Simulation summary

## Ga2BP3 (P3m1)
DFT (PBE) results
C13: 46.45 GPa
C33: 225.1 GPa
C44: 54.64 GPa
polycrystalline Poisson's ratio ν (Hill average): 0.239
empirical Vickers hardness estimate: 8.875 GPa
polycrystalline longitudinal sound velocity: 6.789 km/s

## KAsS2 (R-3m)
WC results
remark: doubtful: it includes the strain energy of another functional's geometry
ΔE_f: -0.60 eV/atom

## cubic InN₄Ti₃ (Pm3̄m)
DFT (PBE) results
remark: doubtful: it includes the strain energy of another functional's geometry
mixing energy relative to TiN and InN in the Fm3̄m structure: 262.8 meV/atom

## zinc-blende GaAs (F-43m)
DFT (PBEsol) results
mean atomic volume: 22.7 Å³ per atom
measured: volume = 22.59 Å³/atom (diffraction)

## cubic CoTi₂ (Fm3̄m)
PET-OMat-S (machine-learned potential) results
remark: without LO-TO splitting
highest Γ-point phonon frequency: 270 cm⁻¹

## tetragonal ordered CaTe₀.₅Se₀.₅ (P4/mmm)
SCAN results
mixing energy relative to CaSe and CaTe in the Fm3̄m structure: 48.42 meV/atom

## α-quartz O₂Si
DFT (PBEsol) results
a-axis lattice constant: 4.947 angstrom
c: 5.440 angstrom
ρ: 2.595 g/cc
mean nearest-neighbor separation: 1.621 angstrom
measured: a = 4.914, c = 5.405 Å (α-quartz), density = 2.65 g/cm³ (β-quartz (low-temperature, trigonal), 298 K)

## trigonal Al₂Ru₃Ti (P3̄m1)
MACE-MPA-0 (machine-learned potential) results
mean atomic volume: 14.0 Å³ per atom

## trigonal ordered Ga₀.₅Al₀.₅N (P3m1)
DFT-LDA results
electron band mass: 0.24 m_0

## hcp Ag (P6₃/mmc), P = 4.5 GPa
DFT (PBEsol) results
lowest ω_opt(Γ) (< 0 if imaginary): 74.15 cm⁻¹
ρ_ph(300 K) in the ab plane: 1.806 uOhm cm
ρ_ph(300 K) along c: 1.726 uOhm cm
total EPC strength λ: 0.134
electronic MFP λ_e (T = 300 K): 48.36 nm
measured: Ag (Fm-3m) at ambient pressure: resistivity = 1.6 μΩ cm (300 K), electron–phonon coupling constant = 0.1 (empirical, from tunnelling, Tc and specific heat); Ag (fcc, Fm-3m) at ambient pressure: resistivity = 1.6 μΩ cm (293 K)

## SrCa2NSb (P4/mmm)
LAK results
electron band mass: 0.19 m_0

## wurtzite CdSe (P6₃mc), P = 2 GPa
rSCAN results
electron band mass: 0.10 m_0
measured: CdSe (P63mc) at ambient pressure: electron mass = 0.13 m_e (at Γ)

## CdHgS2 (P-4m2)
HSE06@PBE results
theoretical minimum direct energy gap: 1.187 eV

## trigonal IrRu₂ (P3̄m1)
DFT (PBEsol) results
bulk modulus: 360 GPa
measured: IrRu2 (alloy, P63/mmc): bulk modulus = 316 GPa (X-ray diffraction in a diamond anvil cell)

## In (I4/mmm), +1.2% uniaxial strain along [100]
MACE-MPA-0 (machine-learned potential) results
mean atomic volume: 27.2 Å³ per atom
measured: unstrained In (I4/mmm): volume = 25.49 Å³/atom (diffraction)

## orthorhombic Mo₃Ti (Cmmm)
EAM (force field) results
lowest ω_opt(Γ) (< 0 if imaginary): 102.5 cm⁻¹

## A-type La₂O₃, P = 6 GPa
DFT-LDA results
theoretical energy gap: 3.70 eV
measured: La2O3 (P-3m1) at ambient pressure: band gap = 6.0 eV (approximate)

## tetragonal CGe₂Si (P4̄m2), (001) in-plane biaxial strain of +3%
DFT-LDA results
D(E) averaged from about 0.2 eV below to about 0.2 eV above E_F: 0.060 states/eV per atom

## rutile O₂Ru, +0.5% uniaxial strain parallel to [001]
DFT (PBEsol) results
mean atomic volume: 10.3 Å³ per atom
measured: unstrained O2Ru (P42/mnm): volume = 10.45 Å³/atom (diffraction)

## tetragonal C₂La
r2SCAN meta-GGA results
D(E) averaged from about 0.2 eV below to about 0.2 eV above E_F: 0.325 states/eV per atom
Fermi-surface average of v_F: 7.486 10⁵ m/s

## fcc Sn
revPBE results
D(E) averaged from about 0.2 eV below to about 0.2 eV above E_F: 0.530 states/eV per atom
Fermi-surface average of v_F: 15.10 10⁵ m/s

## half-Heusler BiFeNb
rSCAN results
theoretical minimum direct energy gap: 1.487 eV

## B2 RuGa (Pm-3m)
DFT (PBEsol) results
C44: 125.0 GPa
ħω_p (directional average): 7.534 eV
direction-averaged ρλ: 5.705 10⁻¹⁶ Ω m²
polycrystalline Poisson's ratio ν (Hill average): 0.302
polycrystalline longitudinal sound velocity: 5.863 km/s
transverse sound velocity v_t of the polycrystalline aggregate: 3.119 km/s

## MgHg (Pm-3m)
PBEsol+D3(BJ) results
D(E) averaged from about 0.2 eV below to about 0.2 eV above E_F: 0.338 states/eV per atom
Fermi-surface average of v_F: 14.34 10⁵ m/s

## cubic ordered LiMg₀.₇₅Zn₀.₂₅As (P4̄3m)
HSE06@PBE results
theoretical energy gap: 1.89 eV

## orthorhombic CuIrMoW (Pmm2)
DFT (PBE) results
mean atomic volume: 14.6 Å³ per atom

## tetragonal BCa₃N₃ (P4/mmm), (001) in-plane biaxial strain of -1.2%
SevenNet-l3i5 (machine-learned potential) results
lowest ω_opt(Γ) (< 0 if imaginary): 99.54 cm⁻¹

## zinc-blende BeSe (F4̄3m), P = 20 GPa
DFT (PBEsol) results
remark: without LO-TO splitting
highest Γ-point phonon frequency: 645 cm⁻¹
measured: BeSe (F-43m): highest zone-centre phonon = 501 cm⁻¹ (film, Raman scattering)

## PtCu3 (Pm-3m), at 3 GPa
PET-OMAD-S (machine-learned potential) results
remark: without LO-TO splitting
highest Γ-point phonon frequency: 243 cm⁻¹

## cubic K₂S (Fm3̄m)
HSE06@PBE results
theoretical energy gap: 3.40 eV

## trigonal CTaTi (P3m1)
AM05+SOC results
remark: doubtful: it includes the strain energy of another functional's geometry
ΔE_f: -0.61 eV/atom

## InP, (111) in-plane biaxial strain of -1%
HSE06@PBE results
theoretical minimum direct energy gap: 1.373 eV
measured: unstrained InP (cubic (-43m), F-43m): band gap = 1.35 eV